Computed values

crystal & space group & system & experiment & functional & remark & result \\
\hline
tetragonal Cd$_2$CuS$_4$Sc & I$\bar{4}$2m, tetragonal & - & - & PBEsol & - & average electron effective mass 0.30 mₑ \\
B1 silicon carbide & - & substitutional B impurity at the C site, 1/27 substitution & - & PBE & - & density of states N(E) averaged over approximately E$_F$ ± 0.4 eV 0.154 states/eV per atom \\
orthorhombic AsO$_8$PV$_2$ & Amm2, orthorhombic & - & - & LDA+U & doubtful & directional harmonic mean hole mass ⟨1/m$_h$*⟩⁻¹ 2.885 mₑ \\
alpha-tin & - & - & volume = 34.19 Å³/atom (diffraction) & PBEsol & - & atomic volume 35 A^3/atom \\
orthorhombic zinc diselenite & Pbcn, orthorhombic & substitutional N impurity at the O site (site 1 of 3), 1/20 substitution & - & r²SCAN+D4 & - & total magnetic moment per cell 1 μ_B; maximum local spin moment 0.472 μ_B \\
WMo3S8 & P-6m2 & - & - & SevenNet-0+D3(BJ) (machine-learned potential) & - & bulk elastic modulus 74 GPa \\
tetragonal AlMnNiPd(110) & P4mm, tetragonal & 4.2 Å thin film & - & PBE & - & avg. NN distance r$_{NN}$ 2.468 Å; slab thickness between the outermost nuclei 2.327 Å; shortest interatomic distance 2.427 Å \\
tetragonal Co$_2$FeNi(100) & I$\bar{4}$m2, tetragonal & 3.5 Å thin film & - & PBEsol & - & magnetization M 1.8 μ_B/atom \\
rhombohedral Li$_2$NbO$_6$Ta & R3, rhombohedral & - & - & PBEsol & - & atomic volume 10 A^3/atom \\
tetragonal CoFe$_2$Pd & P4/mmm, tetragonal & - & - & PBEsol & - & density of states N(E) averaged over approximately E$_F$ ± 0.2 eV 0.755 states/eV per atom; Fermi-surface average of v$_F$ 3.303 10⁵ m/s; spin polarization near the Fermi level -60.97 %; maximum local spin moment 2.795 μ_B \\
CsCl-type cesium iodide(110) & Pm$\bar{3}$m, cubic & 13.2 Å thin film & CsI (Pm-3m): ionisation energy = 6.4 eV (photoemission threshold) & r2SCAN & - & IP 5.2 eV \\
tetragonal Co$_6$TiW & P4/mmm, tetragonal & - & - & r2SCAN & - & density of states N(E) averaged over approximately E$_F$ ± 0.4 eV 0.821 states/eV per atom \\
trigonal ordered Si$_{0.5}$Sn$_{0.5}$ & P3m1, trigonal & substitutional Bi impurity at the Sn site (next to 3 Si and 1 Sn), 1/12 substitution & - & optB88-vdW & - & density of states N(E) averaged over approximately E$_F$ ± 0.4 eV 0.210 states/eV per atom \\
tetragonal Ge$_2$Si$_2$VW & P4/mmm, tetragonal & - & - & r2SCAN & - & formation energy -0.1 eV atom⁻¹ \\
Sn2GeSi5C4 & Pm & - & - & PBE & doubtful: the cell and its end members may not have kept one structure & excess enthalpy over a mechanical mixture of Pm Ge$_3$Si$_5$C$_4$ and Pm Sn$_3$Si$_5$C$_4$ 59.89 meV atom⁻¹ \\
cubic AlN$_2$Ti$_6$Tl & Fm$\bar{3}$m, cubic & - & - & PET-OMat-S (machine-learned potential) & - & bulk elastic modulus 148 GPa \\